Computed values

[optB88-vdW] IrAuSn4 (P4/mmm): V/N = 24.0 A^3/atom
[DFT-r2SCAN] Rb3HCl2 (P-3m1): V/N = 33.4 A^3/atom
[DFT-r2SCAN] HfMo2N (Cmmm): V/N = 14.5 A^3/atom
[PET-OMAD-S (machine-learned potential)] TiPtSi (F-43m), at 6 GPa: V/N = 16.1 A^3/atom
[HISS] Hf4Ge4SeS3 (I4mm): V/N = 17.5 A^3/atom
[HISS] HgAs2 (Pna2_1): V/N = 26.8 A^3/atom
[DFT-r2SCAN] AgMg2Ga (R3m): V/N = 18.8 A^3/atom
[MACE-MPA-0 (machine-learned potential)] La2ZnPtO6 (R-3): V/N = 12.9 A^3/atom
[DFT-PBEsol] Ni3Ge (P6_3/mmc), -1.2% uniaxial strain along [1-100]: V/N = 10.9 A^3/atom
[DFT-PBEsol] In4GaAs3Sb2 (Cm): V/N = 29.4 A^3/atom
[WC] hexagonal diamond silicon (P6_3/mmc), -1% uniaxial strain along [0001]: V/N = 20.2 A^3/atom [observed: unstrained Si (Fd-3m): volume = 20.02 Å³/atom (298 K, diffraction)]
[DFT-PBEsol] ZrO2 (P42/nmc), +2% uniaxial strain along [001]: V/N = 11.3 A^3/atom [observed: unstrained ZrO2 (P42/nmc): volume = 11.16 Å³/atom (diffraction)]